HfRuBr6 (P-31m) by PET-MAD-S 1.6+D3(BJ) (machine-learned potential) → elastic constant C44 7.20 GPa, highest zone-centre vibration of the computed cell 230.5 cm⁻¹, Poisson's ratio (Hill average) 0.223
BaSr3Cl4I4 (I4mm), in the BaSr3Cl4Br4 lattice by GGA-PBEsol → lowest optical phonon at the zone centre (negative if imaginary) 34.56 cm⁻¹, mean electronic relative permittivity 3.978, long-wavelength refractive index (mean over directions) 1.995, birefringence (extraordinary less ordinary index) -0.075
Ti2W3 (R-3m) by DFT-LDA → lowest optical phonon at the zone centre (negative if imaginary) 151.7 cm⁻¹
LaGe2Al2 (I4/mmm) by r²SCAN → energy of formation -0.5 eV/atom
RbMgH2F (P4/mmm), +0.75% strain applied along the [110] axis by GGA-PBEsol → energy relative to the unstrained cell 0.116 meV/atom, uniaxial stress, positive in tension 0.610 GPa
Cr2Mn3Al (P4/mmm) by r²SCAN → volume 11 Å³/atom
NbNi4Ga (C2/m), -2% biaxial strain in the (010) plane by r²SCAN → lattice constant a 8.105 Å, lattice constant b 3.548 Å, lattice constant c 5.302 Å, density 9.151 g/cm³, mean distance to the nearest neighbour 2.538 Å, shortest distance from Ni to its first shell of neighbours 2.532 Å
YNi2P2 (P-3m1) by SCAN+rVV10 → density of states within about 0.2 eV of the Fermi level 0.674 states/eV per atom
Dy2CuAu (Fm-3m), +3% [110]/[001] shear strain by GGA-PBEsol → mean Fermi velocity 0.869 10⁵ m/s, spin polarisation near the Fermi level -85.80 %, largest spin moment on one atom 4.654 μB, shear stress 0.946 GPa
Si3CGe2 (I-4m2), -3.6% uniaxial strain along [110] by GGA-PBEsol → volume 17 Å³/atom
Ta2V3Mo (R-3m) by HSE → density of states within about 0.2 eV of the Fermi level 0.260 states/eV per atom
MgSbTe2Br (C2/m) by HSE → lowest optical phonon at the zone centre (negative if imaginary) 37.54 cm⁻¹
MoCu4 (I4/m) by r²SCAN → energy of formation 0.3 eV/atom
K3Al2GaSb3H3 (Cm) by MACE-MPA-0+D3(BJ) (machine-learned potential) → transverse speed of sound in a polycrystal 2.058 km/s, elastic Debye temperature 233.6 K
CaZn3SeTeS2 (Pmm2) by GGA-PBEsol → mean electron mass 0.18 m_e
silver aluminium diselenide (AgAlSe2) (P3m1) by HSE → volume 21 Å³/atom; vs measured: AgAlSe2 (I-42d): volume 23.83 Å³/atom (diffraction)
Li2BeSnSe4 (I-4) by GGA-PBEsol → elastic Debye temperature 239.2 K
La2RuC (Immm) by MACE-MPA-0 (machine-learned potential) → lowest optical phonon at the zone centre (negative if imaginary) 33.23 cm⁻¹
NaSnAs (R3m) by GGA-PBEsol → hole mass (harmonic mean over directions) 0.394 m_e, shear modulus (Hill average) 17.19 GPa, Young's modulus (Hill average) 43.36 GPa, elastic constant C11 71.23 GPa, elastic constant C12 19.51 GPa
ordered In0.5Al0.5N (R3m), under biaxial strain of +1.5% in the (10-10) plane by GGA-PBEsol → calculated band gap 0.6 eV; vs measured: In0.5Al0.5N (alloy, wurtzite, P63mc): optical gap 2.56 eV (film, sputtered on sapphire, degenerate n-type 10^20-10^21 cm-3, Burstein-Moss shifted)
BaHfBi2 (R-3m), under biaxial strain of -1% in the (0001) plane by HSE → calculated band gap 0.0 eV
Nb3Rh (Pm-3n), -0.75% biaxial strain in the (001) plane by r2SCAN+SOC → density of states within about 0.2 eV of the Fermi level 0.664 states/eV per atom, energy relative to the unstrained cell 2.739 meV/atom, mean in-plane stress, positive in tension -3.460 GPa
Nb2Fe3Co (R-3m) by HSE (remark: doubtful; without LO-TO splitting) → top optical phonon 368 cm-1
AlIn2GaO4F4 (Cm) by HISS+SOC (remark: doubtful) → hole mass (harmonic mean over directions) 6.824 m_e